Simulation summary

| compound | space group | system | method | remark | V/N [Å³ per atom] | experiment |
|---|---|---|---|---|---|---|
| tetragonal CsIn3 | #119 | -1% uniaxial strain along [001] | r2SCAN | - | 36 | unstrained CsIn3 (I-4m2): volume 34.77 Å³/atom (diffraction) |
| orthorhombic PdSn | #62 | - | PET-MAD-S 1.6 (machine-learned potential) | - | 20 | volume 18.74 Å³/atom (diffraction) |
| Ag4SnSb | P4mm | - | SevenNet-l3i5 (machine-learned potential) | - | 21 | - |
| wurtzite GaSb | #186 | - | r2SCAN | - | 29 | - |
| triclinic Hg2SiTe4 | #1 | - | PET-MAD-S 1.6 (machine-learned potential) | - | 35 | - |
| hexagonal Co4RuNi | #187 | - | MACE-MPA-0 (machine-learned potential) | - | 12 | - |
| trigonal Ni2Pd4Cu3In3 | #156 | at 3 GPa | PBEsol | - | 14 | - |
| monoclinic Ag5Al3 | #12 | - | HSE06 | - | 17 | - |
| CaRh3Ge2 | P6/mmm | - | r2SCAN | - | 17 | - |
| trigonal SnTaMoS6 | #156 | at 3 GPa | LDA | - | 18 | - |
| trigonal Ta2TiGe3C6 | #156 | - | PBEsol | - | 13 | - |
| orthorhombic CuAuSn8 | #21 | - | SevenNet-l3i5 (machine-learned potential) | - | 25 | - |
| Ga2TeSe | P-6m2 | - | rev-vdW-DF2 | - | 28 | - |
| tetragonal Na2AlBSe4 | #82 | - | HSE06 | - | 23 | - |
| orthorhombic ordered K0.25Rb0.75LiTe | #25 | - | HSE06 | - | 32 | - |
| Tl4AsP3S8Se8 | C2 | - | PBEsol | - | 26 | - |
| Pd2CuSn4 | R-3m | +3% biaxial strain in the (11-20) plane | WC | - | 21 | - |
| cubic Rb2LiNF6 | #225 | - | rVV10 | - | 13 | - |
| monoclinic RuFeP4 | #10 | +1% biaxial strain in the (001) plane | HSE06 | - | 14 | - |
| hexagonal YPd2Al | #194 | +2% biaxial strain in the (0001) plane | r2SCAN+D3(BJ) | - | 19 | - |
| NiGaSi2O6 | R3 | R3 order with 23% unlike pairs | PBEsol | doubtful: the cell isn't fully relaxed | 10 | - |
| tetragonal IrPtNiGa | #129 | - | MACE-MPA-0 (machine-learned potential) | - | 14 | - |
| tetragonal ordered Cd0.5Hg0.5Se0.5Te0.5 | #129 | - | PET-MAD-S 1.6 (machine-learned potential) | - | 26 | - |
| tetragonal Ba2VInAl2S8 | #111 | - | HSE06 | - | 27 | - |